Task: estimate the HISS result for the (1 0 0) face of CoPSe (cobalt phosphoselenide) [#14] (slab thickness = 16.6 Å).
Answer: electron affinity 4.28 eV

Q: What does HSE06 give for the point defect Al_P^{0} in InAlPAs [#115] (pure-element reservoirs, 32-atom supercell) (remark: doubtful: it includes the strain energy of another functional's geometry)?
A: The formation energy is 3.64 eV.

Task: estimate the optB88-vdW result for Fe2AlB2 [#65].
Answer: density of states within about 0.4 eV of the Fermi level 0.499 states/eV per atom, spin polarisation near the Fermi level -2.27 % and largest spin moment on one atom 1.172 μB
When it is measured, the ordered moment is 1.19 μB (powder, for Fe, 2 K, saturation magnetization per Fe atom).

Q: What does r²SCAN give for Pd8Cu [#139]?
A: The density of states within about 0.2 eV of the Fermi level is 1.495 states/eV per atom.

Q: What does r2SCAN+rVV10 give for a 2D form of ordered GeSe0.5Te0.5 [#26] (layer count 2)?
A: The height between the outermost atoms is 8.828 Å and the mean spacing of the layers is 6.041 Å.

Task: estimate the HSE06 result for the point defect As_N (site 1 of 2) in Nb3CN2 [#4] (1/8 substitution).
Answer: substitution energy 4.79 eV

Q: What does r²SCAN give for RuCoNi [#25]?
A: The density of states within about 0.4 eV of the Fermi level is 1.068 states/eV per atom, the spin polarisation near the Fermi level is -37.98 % and the largest spin moment on one atom is 1.966 μB.

Task: estimate the LDA result for the point defect V_Se^{0} (site 2 of 2) in Sc5BiSe4 [#71] (periodic cell with 30 atoms).
Answer: density of states within about 0.4 eV of the Fermi level 0.617 states/eV per atom

Q: What does r2SCAN+D3(BJ) give for the point defect Se_i^{0} in HfZr3S6Se2 [#1] (pure-element reservoirs, 24-atom supercell)?
A: The formation energy is 1.60 eV.

Task: estimate the HSE06 result for the point defect V_Sn^{0} in La3SnSb2 [#71] (pure-element reservoirs, 30-atom supercell) (remark: doubtful: it includes the strain energy of another functional's geometry).
Answer: formation energy 0.75 eV

Q: What does r2SCAN+D3(BJ) give for TiSnPtS6 [#146]?
A: The formation energy is -0.83 eV/atom.

Q: What does PBEsol give for the (1 1 0) face of VHfTaC3 [#107] (slab thickness = 8.8 Å)?
A: The density of states within about 0.2 eV of the Fermi level is 0.391 states/eV per atom.

Q: What does r²SCAN give for Cu9Al2Ge [#123]?
A: The lattice constant a is 3.643 Å and the lattice constant c is 10.99 Å.

Task: estimate the r²SCAN result for Cu4In2SnBi [#25].
Answer: mean distance from In to its 6 nearest neighbours 2.718 Å

Task: estimate the HSE12s result for RuCo2Ni2 [#12].
Answer: magnetic moment 1.65 μB/atom

Task: estimate the HSE06 result for Y6IrO12 [#148].
Answer: lattice constant a 9.733 Å and lattice constant c 9.308 Å

Task: estimate the r²SCAN result for the (1 1 0) face of Sn3AsTe2 [#139] (slab thickness = 6.1 Å).
Answer: surface energy 0.16 J/m2

Task: estimate the SevenNet-0 (machine-learned potential) result for the (1 0 0) face of CaCu2Zn2 [#139] (slab thickness = 4.1 Å).
Answer: surface energy 0.79 J/m2

Task: estimate the r²SCAN result for a neutral Ag-on-Pd antisite (next to 12 Pd) in Pd7Ag [Fm-3m] (32-atom cell, Ag-rich) (remark: doubtful).
Answer: formation energy -0.07 eV

Q: What does r²SCAN give for PdS2 (palladium disulfide) [#58]?
A: The volume is 17.8 Å³/atom.
Experiment gives PdS2 (Pbca) a volume of 18.99 Å³/atom (diffraction).

Q: What does TM give for the (001) surface of SrMgSn [Pnma] (8.7 Å film)?
A: The electron affinity is 2.27 eV.

Q: What does rVV10 give for the point defect Ga_Ta (site 2 of 2) in 4Hb-tantalum(IV) selenide [#194] (1/12 substitution)?
A: The substitution energy is 2.78 eV.

Task: estimate the r²SCAN result for ZrRuSb [F-43m].
Answer: lattice constant a 6.314 Å

Task: estimate the r2SCAN+D3(BJ) result for a neutral Sb-on-Cl antisite (site 1 of 2) in K2NaSbCl6 [R3] (30-atom cell, from the pure elements).
Answer: formation energy 3.56 eV

Task: estimate the SevenNet-l3i5 (machine-learned potential) result for LiBaBiCl6 [#149].
Answer: bulk modulus 21 GPa

Task: estimate the PBEsol result for the (100) surface of La8AuZn2 [C2/m] (9.0 Å film).
Answer: work function 3.04 eV

Task: estimate the vdW-DF result for the (1 1 0) face of Y2Cu2Ga [#65] (slab thickness = 11.6 Å).
Answer: density of states within about 0.2 eV of the Fermi level 0.681 states/eV per atom

Task: estimate the PBEsol result for the point defect Al_i^{0} in Y2NiAl8 [#123] (periodic cell with 33 atoms).
Answer: density of states within about 0.4 eV of the Fermi level 0.380 states/eV per atom

Task: estimate the PBEsol result for the (001) surface of TiVO4 [C2/m] (18.5 Å film).
Answer: largest spin moment on one atom 0.819 μB

Q: What does rMS-RPBEl give for the (100) surface of BaH2TeO2F4 [Pmn21] (12.3 Å film)?
A: The ionization potential is 6.76 eV.

Q: What does HSE06 give for rhombohedral double perovskite Ba2BiTaO6?
A: The theoretical widest gap near the Fermi level is 3.562 eV and the theoretical gap between filled and empty levels is 3.562 eV.
When Ba2BiTaO6 (R-3) is measured, the band gap is 3.2 eV (film, 40 nm, optical absorption).

Task: estimate the PET-MAD-S 1.6 (machine-learned potential) result for the (0001) surface of Ir [P63/mmc] (15.5 Å film).
Answer: surface energy 2.61 J/m2